Calculated properties

| compound | space group | system | expt. | functional | remark | result |
|---|---|---|---|---|---|---|
| CuOs$_2$LiO$_6$ | #155 | - | - | AM05 | - | atomic volume 10.0 A^3/atom |
| beta-Ag$_2$Te | #14 | - | volume 22.58 Å³/atom (295 K, diffraction) | SevenNet-l3i5 (machine-learned potential) | - | atomic volume 23.5 A^3/atom |
| ZrAl$_2$SrO$_6$ | #123 | - | - | LAK | - | electron effective mass 0.67 m_0 |
| IrMn$_3$N | #221 | (001)-plane biaxial strain: +0.5% | - | LAK | doubtful | electronic density of states near the Fermi level (within about 0.2 eV) 1.274 states/eV per atom |
| CoBr$_2$ | - | sheet | - | MS2 | - | net magnetic moment μ 1.00 μB/atom |
| AlGaY$_2$As$_4$ | #8 | - | - | PBE | - | electron effective mass 0.09 m_0 |
| GaAgRe$_2$ | #123 | at 4 GPa | - | r2SCAN | - | electronic density of states near the Fermi level (within about 0.2 eV) 0.822 states/eV per atom; Fermi-surface average of v$_F$ 4.601 10⁵ m/s |
| SnSi$_3$O$_8$ | #5 | - | - | WC | doubtful: it includes the strain energy of another functional's geometry | enthalpy of formation -2.41 eV per atom |
| AlB$_7$P$_8$ | #44 | - | - | GFN1-xTB (tight binding) | - | atomic volume 16.5 A^3/atom |
| Pb2Hg2S3Se | R3m | - | - | r2SCAN+rVV10 | - | hole effective mass (harmonic mean over directions) 0.628 m_0 |
| TiSrO$_3$ | #99 | at 20 GPa | TiSrO3 (Pm-3m) at ambient pressure: electronic permittivity 5.8 (powder, infrared reflectivity fit); TiSrO3 (cubic perovskite, Pm-3m) at ambient pressure: refractive index 2.38 (at 633 nm, 298 K); TiSrO3 (phase not stated) at ambient pressure: size of the birefringence 0.0024 (single crystal, fully 18O-substituted, approximate low-temperature maximum, under 1.40 kV/cm along [110], rotating analyzer) | PBE | - | average electronic part of the relative permittivity 6.051; mean long-wavelength refractive index 2.460; optical anisotropy Δn (n$_e$ − n$_o$) 0.000 |
| NaCl-type GaP | - | - | - | PBE+D3 | doubtful: it includes the strain energy of another functional's geometry | energy relative to zinc blende 387.3 meV per atom |
| Al$_2$S$_2$Se | #164 | - | - | PBE+D3(BJ) | - | lowest zone-centre optic mode frequency (negative when imaginary) -111.3 1/cm |
| Ge$_3$Si$_3$N$_8$ | #174 | - | - | LDA | - | electron effective mass 0.37 m_0 |
| In2AlP2As | P3m1 | at 3 GPa | - | HSE06@PBE | - | theoretical direct band gap 1.565 eV |
| L10 AuCu | P4/mmm | at 6 GPa | - | PBE | - | ρ$_{0λ}$ within the basal plane 7.908 10⁻¹⁶ Ω m²; ρλ figure of merit for c-axis transport 8.917 10⁻¹⁶ Ω m² |
| Ga$_2$In$_4$P$_3$As$_3$ | #8 | - | - | PET-OMat-S+D3(BJ) (machine-learned potential) | without LO-TO splitting | highest Γ-point phonon frequency 332 1/cm |
| C | - | sheet, -1% uniaxial strain in its plane, at right angles to a shortest lattice vector | - | PBEsol | - | mean distance to the closest neighbouring atom 1.408 angstrom; thickness excluding van der Waals radii 0.000 angstrom; shortest C nearest-neighbour distance 1.408 angstrom; longest C–X distance (X = first-shell neighbor) 1.416 angstrom; in-plane strain perpendicular to the loading direction 0.193 % |
| Zr$_2$SrBaO$_6$ | #38 | - | - | LAK | doubtful: it includes the strain energy of another functional's geometry | enthalpy of formation -3.64 eV per atom |
| Al$_3$In$_2$Sb$_2$As$_3$ | #160 | - | - | PBEsol | - | enthalpy of formation -0.20 eV per atom |
| Ti$_2$ZrN$_3$ | #164 | - | - | optB88-vdW | - | enthalpy of formation -1.97 eV per atom |
| CdMgS$_2$ | #166 | uniaxial [11-20] strain of -2.4% | - | PBE+D4 | doubtful | electron effective mass 0.29 m_0 |
| MnTe$_2$ | #205 | - | ordered moment 4.28 μB (for Mn, at 4 K) | HSE06 | - | maximum local spin moment 4.020 μ_B |
| Zn5HgS6 | P3m1 | - | - | LDA | - | hole effective mass (harmonic mean over directions) 0.483 m_0; G$_H$ 31.70 GPa; Young's modulus (Voigt–Reuss–Hill average) 84.17 GPa; C$_{11}$ 121.6 GPa; C$_{12}$ 61.06 GPa |